With PBE+D3, we obtain for LiCrGe2O6 (P21/c, #14) a bulk modulus of 105 GPa.

With r²SCAN+D4, we obtain for dimorphite (tetraarsenic trisulfide) a bulk modulus of 10 GPa. As measured, As4S3 (Pnma) has a bulk modulus of 17 GPa (dimorphite, static compression).

Calculations on Pb5Ge3O11 (PGO) (P3, #143) with rVV10 yield a bulk modulus of 42 GPa. When it is measured, the bulk modulus is 39.51 GPa (trigonal, single crystal, 298 K, Hill average of single-crystal constants, adiabatic, ultrasonic pulse).

With PBE+U, we obtain for FeAl2O4 (Fd-3m) a bulk modulus of 184 GPa. Experiment gives it a bulk modulus of 211 GPa.

With r²SCAN, we obtain for alpha-Sn (Fd-3m) a bulk modulus of 43 GPa. In experiments on it, the bulk modulus is 42.5 GPa (semiconducting form).

Calculations on zinc-blende AlP (F-43m) with SCAN yield a bulk modulus of 91 GPa. As measured, it has a bulk modulus of 95 GPa.

With AFQMC, under hydrostatic pressure, we obtain for rock-salt lithium chloride (Fm-3m, #225) (r2SCAN-optimized structure) (remark: in a supercell of 8 atoms, carried to the infinite crystal by the RPA) a bulk modulus of 38 GPa. In experiments on it, the bulk modulus is 29.8 GPa (rocksalt, 293 K).

With HSE06, Reuss's bound, as under hydrostatic pressure, we obtain for calcite CaCO3 (R-3c) a bulk modulus of 75 GPa. In experiments on it, the bulk modulus is 73.3 GPa (295 K, Voigt-Reuss-Hill average of measured elastic constants).

Calculations on zinc-blende CdTe (F-43m) with PBE0 yield a bulk modulus of 39 GPa. In the lab, it shows a bulk modulus of 42.1 GPa.

Calculations on magnesite (MgCO3) (R-3c) with LAK, Reuss's bound, as under hydrostatic pressure yield a bulk modulus of 119 GPa. In experiments on it, the bulk modulus is 117 GPa (magnesite, single crystal, high-pressure single-crystal XRD).

Calculations on β-HfB2O5 with PBEsol, Reuss's bound at 300 K, on the crystal relaxed again in that yield a bulk modulus of 220 GPa. Experimentally, it has a bulk modulus of 223 GPa (single crystal, synchrotron single-crystal X-ray diffraction in a diamond anvil cell).

With r²SCAN, we obtain for monoclinic zinc tungsten oxide a bulk modulus of 161 GPa. Experiment gives it a bulk modulus of 145 GPa (wolframite).

With r²SCAN, we obtain for alpha-beryllium dihydride a bulk modulus of 26 GPa.

With r²SCAN, Reuss's bound at 300 K, we obtain for NaLiHSiB3O8 (P21/c, #14) a bulk modulus of 52 GPa.

Calculations on Cr3C2 (trichromium dicarbide) (Pnma, #62) with AM05 yield a bulk modulus of 352 GPa. Experiment gives it a bulk modulus of 292 GPa (powder, synchrotron XRD in a diamond anvil cell to 44.5 GPa).

Calculations on Na3Li(SO4)2·6H2O (R3c, #161) with AM05 yield a bulk modulus of 28 GPa.